Computed values

* Ag7In3 [C2]: PET-OMat-S (machine-learned potential) formation energy from the elements -0.05 eV per atom
* zinc-blende scandium mononitride, external pressure of 4.5 GPa: GW (G0W0 from PBE) theoretical VBM–CBM gap 3.51 eV [observed: ScN (Fm-3m) at ambient pressure: band gap = 0.9 eV]
* GaGe2SbTe5 [P3m1], on the lattice of ScGe2SbTe5: HSE03 theoretical VBM–CBM gap 0.00 eV
* sulvanite-type copper tantalum selenide, uniaxial [111] strain of +0.8%: LDA+U orientationally averaged effective hole mass (harmonic average) 0.548 m0, strain energy per atom 0.203 meV/atom, applied uniaxial stress (σ > 0 for tension) 0.395 GPa
* willemite-II trisilicon tetranitride: PBE0@PBE theoretical VBM–CBM gap 6.24 eV [observed: Si3N4 (amorphous): band gap = 5.0 eV (stoichiometric)]
* α-cristobalite gallium orthophosphate, uniaxial [010] strain of -1.6%: PBEsol a-axis length 7.040 angstrom, lattice parameter b 6.917 angstrom, unit-cell parameter c 6.966 angstrom, mass per unit volume 3.225 g/cm3, nearest-neighbor distance averaged over all atoms 1.589 angstrom, min. P–1NN distance 1.542 angstrom [observed: GaPO4 (C2221): a = 6.988, b = 6.962, c = 6.877 Å (powder, diffraction, on the paper's own axes); unstrained GaPO4 (orthorhombic (pseudotetragonal), C2221): density = 3.26 g/cm³ (metastable modification, X-ray density)]
* HfZrTi2Si8 [Cm], at 6 GPa: PBE volume per atom 14.8 Å^3/atom
* Ga4N3As [Pmm2], +0.75% shear strain between [010] and [100]: PBEsol+D3 electronic density of states near the Fermi level (within about 0.2 eV) 0.087 states/eV per atom
* hexagonal Ni3Co9V2As7 [No. 174]: PBE maximum atom-resolved spin moment 2.080 μ_B
* hexagonal lanthanum oxysulphide [No. 164], under biaxial strain of +0.75% in the (0001) plane: PBE a-axis length 4.093 angstrom, unit-cell parameter c 6.918 angstrom, mass per unit volume 5.655 g/cm3, nearest-neighbor distance averaged over all atoms 2.536 angstrom, min. S–1NN distance 3.058 angstrom, maximum distance from S to its first-shell neighbors 3.058 angstrom [observed: La2O2S (A-type rare earth oxide, P-3m1): a = 4.051, c = 6.943 Å; unstrained La2O2S (P-3m1): density = 5.77 g/cm³]
* tetragonal ZrGeTe [No. 129]: HSEsol theoretical VBM–CBM gap 0.00 eV [observed: band gap = 0 eV (tetragonal ZrSiS-type (PbFCl-type), metallic, no gap)]
* orthorhombic GaFe2 [No. 65]: BLYP electronic density of states near the Fermi level (within about 0.4 eV) 0.855 states/eV per atom, maximum atom-resolved spin moment 1.971 μ_B
* monoclinic ordered CoGe0.5Si0.5 [No. 4]: PBE+rVV10L theoretical VBM–CBM gap 0.00 eV
* HfZrO4 [R-3m]: PBE a-axis length 3.605 angstrom, unit-cell parameter c 17.66 angstrom, mass per unit volume 8.361 g/cm3, nearest-neighbor distance averaged over all atoms 2.206 angstrom
* TiSSe, sheet: optB88-vdW (remark: doubtful) workfunction 5.60 eV
* cubic SnNiCuAu [No. 216]: PBE volume per atom 15.9 Å^3/atom
* hexagonal WSiC2 [No. 186]: PET-OMat-S (machine-learned potential) (remark: without LO-TO splitting) highest optical phonon frequency at Γ 802 cm^-1
* rhombohedral ordered Mg0.5Zn0.5GeO3 [No. 146], uniaxial [11-20] strain of +2.4%: MACE-MPA-0 (machine-learned potential) strain energy per atom 4.462 meV/atom, applied uniaxial stress (σ > 0 for tension) 5.841 GPa
* hexagonal muriate of potash (KCl) [No. 194]: PBE theoretical direct band gap 4.706 eV [observed: KCl (Fm-3m): band gap = 8.69 eV (ambient conditions)]
* NiAs-type molybdenum mononitride [No. 194]: PBE electronic density of states near the Fermi level (within about 0.2 eV) 0.461 states/eV per atom, average Fermi velocity 6.992 10⁵ m/s
* rock-salt caesium bromide [No. 225]: HSE06@PBE theoretical direct band gap 5.436 eV [observed: CsBr (CsCl type, Pm-3m): band gap = 7.3 eV (mostly low-temperature values)]
* monoclinic ordered Mg0.25Zn0.75O [No. 9], biaxially strained by -3% in the (001) plane, cell otherwise fixed: HSE06@PBE theoretical VBM–CBM gap 3.31 eV [observed: Mg0.25Zn0.75O (alloy, P63mc): band gap = 3.83 eV (film, optical absorption)]
* monoclinic ordered Sn0.25Ge0.75O2 [No. 3], uniaxial [001] strain of -2%: PBEsol+D3(BJ) theoretical VBM–CBM gap 1.74 eV
* tetragonal Al3RuEu [No. 123]: PBE+U formation energy from the elements -0.33 eV per atom
* tetragonal Sc2YLaO6 [No. 121]: PBEsol volume per atom 12.5 Å^3/atom
* cubic cesium lead tribromide, +3.6% shear, axes [110] and [001]: PBE+D3 strain energy per atom 1.139 meV/atom, shear stress τ 0.243 GPa
* TaW2Mo2 [Fmm2], +2.25% shear strain between [001] and [100]: PBE nearest-neighbor distance averaged over all atoms 2.715 angstrom, min. W–1NN distance 2.715 angstrom, maximum distance from W to its first-shell neighbors 3.248 angstrom
* tetragonal ordered Hf0.5Zr0.5Se2 [No. 115], external pressure of 3 GPa: PET-OMAD-S (machine-learned potential) minimum optical phonon frequency ω_min at the Γ point (imaginary modes negative) -44.58 cm^-1
* orthorhombic V3CB2 [No. 38]: optB88-vdW formation energy from the elements -0.31 eV per atom
* tetragonal ordered CdTe0.5Se0.5 [No. 115]: CHGNet 0.3.0 (machine-learned potential) (remark: without LO-TO splitting) highest optical phonon frequency at Γ 127 cm^-1
* rhombohedral InCuAsCl [No. 160]: PBEsol+D3(BJ) average Fermi velocity 4.036 10⁵ m/s
* orthorhombic ordered Hf0.5Ti0.5NbN2 [No. 25], under biaxial strain of -0.75% in the (001) plane: PBEsol maximum distance from Nb to its first-shell neighbors 2.260 angstrom, strain component in the direction normal to (001) 0.597 %